| Formula | Symmetry | System | Theory | Remark | Result | experiment |
|---|---|---|---|---|---|---|
| rhombohedral nickel selenide | - | - | PBEsol | - | DOS within ~0.2 eV of EF 0.522 states/eV per atom | - |
| La3 O6 Ti1 | P-62m, #189 | - | PBEsol | - | DOS within ~0.2 eV of EF 0.430 states/eV per atom; spin polarization near the Fermi level 74.54 %; max. atomic spin moment ms 0.452 μ_B | - |
| bcc tungsten | - | - | PBE | - | DOS within ~0.2 eV of EF 0.460 states/eV per atom; average electron speed at the Fermi level 8.000 10⁵ m/s; GH 148.7 GPa; VRH-averaged elastic modulus E 383.7 GPa; elastic tensor component C11 514.0 GPa; elastic tensor component C12 200.1 GPa | shear modulus = 153 GPa (bcc), Young's modulus = 411 GPa (bcc), C11 = 523.27 GPa (bcc, single crystal, 300 K), C12 = 205 GPa (single crystal, 293 K) |
| Al3Pt | Pm-3m | - | LDA | - | DOS within ~0.2 eV of EF 0.432 states/eV per atom; average electron speed at the Fermi level 6.814 10⁵ m/s | - |
| ordered Ta0.5Nb0.5C | R-3m, #166 | uniaxial ε_[0001] = +2.25%, ε⊥ = 0 | PBEsol | - | DOS within ~0.2 eV of EF 0.344 states/eV per atom; average electron speed at the Fermi level 7.417 10⁵ m/s; elastic strain energy 9.528 meV atom⁻¹; longitudinal stress in uniaxial tension (+) or compression (−) 12.23 GPa | - |
| In3 N1 Sb2 | Immm, #71 | external pressure of 1.5 GPa | PBE+D3(BJ) | - | DOS within ~0.2 eV of EF 0.330 states/eV per atom | - |
| Fe3 Mn3 Ni4 | P4/mmm, #123 | [110] axis strained uniaxially by +3.6% | PBEsol | doubtful | DOS within ~0.2 eV of EF 1.186 states/eV per atom; spin polarization near the Fermi level 31.66 %; max. atomic spin moment ms 2.501 μ_B; elastic strain energy 7.737 meV atom⁻¹; longitudinal stress in uniaxial tension (+) or compression (−) 6.505 GPa | - |
| B2 MgAg | - | - | PBE | - | DOS within ~0.2 eV of EF 0.288 states/eV per atom; average electron speed at the Fermi level 12.63 10⁵ m/s; GH 28.71 GPa; VRH-averaged elastic modulus E 74.95 GPa; elastic tensor component C11 81.16 GPa; elastic tensor component C12 55.53 GPa | C11 = 83.8 GPa (single crystal, 300 K, ultrasonic pulse-echo), C12 = 56 GPa (B2, single crystal, 298 K) |
| Co1 Hf2 Ni3 Si4 | C222, #21 | - | PW91 | doubtful: the smearing may have much effect on the result | DOS within ~0.2 eV of EF 0.563 states/eV per atom; spin polarization near the Fermi level 3.13 %; max. atomic spin moment ms 0.439 μ_B | - |
| osmium (Os) | P63/mmc, #194 | - | PBE | - | DOS within ~0.2 eV of EF 0.586 states/eV per atom; average electron speed at the Fermi level 8.001 10⁵ m/s | - |
| Ca1 Ge2 O6 Pb1 | P4/mmm, #123 | lattice parameters set to SrPbGe2O6 values | PBEsol | doubtful | DOS within ~0.2 eV of EF 0.009 states/eV per atom | - |
| B2 HfOs | - | - | SCAN | - | DOS within ~0.2 eV of EF 0.149 states/eV per atom | - |
| Ag1 In1 Li4 Sn2 | R-3m, #166 | uniaxial ε_[11-20] = +1.5%, ε⊥ = 0 | PBE | - | DOS within ~0.2 eV of EF 0.338 states/eV per atom; elastic strain energy 0.899 meV atom⁻¹; longitudinal stress in uniaxial tension (+) or compression (−) 1.183 GPa | - |
| Co3 Fe4 Mn1 | Cmmm, #65 | - | r2SCAN | - | DOS within ~0.2 eV of EF 0.436 states/eV per atom; spin polarization near the Fermi level -34.33 %; max. atomic spin moment ms 3.209 μ_B | - |
| As1 Ge2 Nb1 Te5 | P3m1, #156 | - | rev-vdW-DF2 | - | DOS within ~0.2 eV of EF 0.509 states/eV per atom | - |
| Ca2 Ge3 H2 Zn1 | Pm, #6 | +1.6% biaxial strain in (100), no Poisson relaxation | PBEsol | - | DOS within ~0.2 eV of EF 0.046 states/eV per atom; elastic strain energy 4.487 meV atom⁻¹; mean in-plane stress σ∥ (positive = tensile) 2.458 GPa | - |